DFT results

When barium monoferrite (BaFe₂S₄) (space group No. 87) is calculated with evGW0@r2SCAN, the computed minimum vertical band gap is 3.314 eV.
When β-cristobalite silicon dioxide (space group No. 122) (biaxially strained by +3% in the (100) plane) is calculated with HSE06, the V/N is 17 Å³ per atom. Experiment gives unstrained SiO2 (P3221) a volume of 12.54 Å³/atom (diffraction).
When Au₅GeSb (space group No. 123) is calculated with HSE06 (remark: doubtful: it includes the strain energy of another functional's geometry), the E_f is 0.1 eV atom⁻¹.
We ran r2SCAN on AlB₄N₅ (space group No. 119) (uniaxial strain ε = -2% along [110]) and found that its total energy per atom referenced to zero strain is 4.672 meV/atom and its σ (uniaxial, tension positive) is -10.66 GPa.
We ran revTPSS on YBiO2Se (space group Cmcm) and found that its effective mass of electrons is 0.55 m_0.
When Pb₂SnS₂Te (space group No. 156) is calculated with PBEsol (remark: without LO-TO splitting), the highest Γ-point phonon frequency is 221 cm-1.
We ran rVV10 on HfOHI (space group R-3m) and found that its V/N is 16 Å³ per atom.
When BaB₂SnO₆ (space group No. 148) (biaxially strained by -0.5% in the (0001) plane) is calculated with HISS+SOC, the computed Eg is 6.8 eV.
We ran r2SCAN on Ca₂Zn₂GeSn (space group No. 187) and found that its C33 is 56.30 GPa, its C44 is 33.95 GPa, its Poisson's ratio (Hill) is 0.203, its longitudinal wave speed cL in a polycrystal is 4.596 km/s, its polycrystalline transverse sound velocity is 2.805 km/s and its Debye characteristic temperature from elastic data is 322.4 K.
We ran MS-PBEl on TaMoVCrC₂ (space group No. 99) (uniaxial strain ε = -1% along [110]) and found that its V/N is 11 Å³ per atom.
We ran HSE06 on Si2SnGe (space group Cc) (-1% uniaxial strain along [001]) and found that its lowest zone-centre optic mode frequency (negative when imaginary) is 79.05 cm-1.
We ran HSE06 on V3Zn6Al2Ga (space group C2/m) and found that its computed Eg is 0.0 eV.
We ran r2SCAN on TiTa₄Mo (space group No. 12) and found that its minimum first-shell distance around Mo is 2.729 Å and its maximum first-shell bond length around molybdenum is 2.812 Å.
When germanium ditelluride (GeTe₂) (space group No. 139) (same cell size and shape as SnTe₂) is calculated with rVV10 (remark: without LO-TO splitting), the highest Γ-point phonon frequency is 166 cm-1.
We ran LDA on ordered GaSb₀.₂As₀.₈ (space group No. 82) and found that its direction-averaged hole mass mh (harmonic mean) is 0.052 m_0, its modulus of rigidity (Hill average) is 43.10 GPa, its Young's modulus (Voigt–Reuss–Hill average) is 107.1 GPa, its C11 is 118.5 GPa and its C12 is 40.23 GPa.
We ran PBEsol on Zn₃PBrI₂ (space group No. 6) and found that its K0 is 28 GPa.
When ZnGa₆SnN₈ (space group No. 111) (same cell size and shape as ZnAl₆SnN₈) is calculated with PBEsol, the computed minimum vertical band gap is 1.146 eV.
We ran LDA+SOC on ordered Hg₀.₂₅Mg₀.₇₅Te (space group No. 38) and found that its lowest zone-centre optic mode frequency (negative when imaginary) is 24.48 cm-1.
We ran PET-OMAD-S (machine-learned potential) on lead titanium oxide (PbTiO₃) (space group No. 11) and found that its V/N is 15 Å³ per atom. Measurements on PbTiO3 (P4mm) find a volume of 12.68 Å³/atom (298 K, diffraction).
We ran HSE06 on TaCo₂Al (space group No. 123) and found that its computed Eg is 0.0 eV.
When BaCuInSi₂ (space group No. 119) (same cell size and shape as BaCuAlSi₂) is calculated with PET-OMat-S (machine-learned potential) (remark: without LO-TO splitting), the highest Γ-point phonon frequency is 417 cm-1.
We ran r2SCAN on FePt2Ni (space group P4/mmm) and found that its net spin moment is 1.3 μ_B/atom.
When Y2AgSn (space group Fm-3m) is calculated with LDA, the lowest zone-centre optic mode frequency (negative when imaginary) is 72.54 cm-1.
When BaMgPt₂In (space group No. 119) is calculated with TM, the computed Eg is 0.0 eV.
We ran LDA on Hf₃TaN (space group No. 221) and found that its computed Eg is 0.0 eV.
We ran MS0 on LaRh₂Si₂N (space group No. 139) and found that its V/N is 16 Å³ per atom.
We ran HSE06 on CdZn3SeTe2S (space group Pm) and found that its density is 5.268 g/cm³, its average nearest-neighbour interatomic distance is 2.489 Å, its a-axis length is 7.296 Å, its b-axis lattice constant is 4.215 Å, its lattice parameter c is 7.340 Å and its β (conventional cell) is 109.5 °.
We ran SevenNet-0 (machine-learned potential) on SrAg₂GaGe (space group No. 107) (remark: without LO-TO splitting) and found that its highest Γ-point phonon frequency is 182 cm-1.
We ran HSE06 on yttrium sesquisulfide (Y₂S₃) (space group No. 148) and found that its computed Eg is 3.3 eV. Experimentally, Y2S3 (monoclinic, P21/m) has a band gap of 2.58 eV.
We ran r2SCAN on Cd2Zr2Zn (space group I4/mmm) (on the lattice of Mg2Zr2Zn) and found that its product of resistivity and electron mean free path along the c direction is 42.27 10⁻¹⁶ Ω m².
We ran LDA on aluminium sulphide (Al₂S₃) (space group No. 109) and found that its V/N is 23 Å³ per atom.
When Cs₂Rb₂BeAsP (space group No. 160) (biaxially strained by +2.25% in the (0001) plane) is calculated with r2SCAN, the total energy per atom referenced to zero strain is 3.923 meV/atom and the average in-plane normal stress (+ tensile, − compressive) is 0.672 GPa.